alpha-elemental iron
functional: DFT-PBEsol
volume: 11.0 Å³ per atom
experiment: volume 11.84 Å³/atom (diffraction)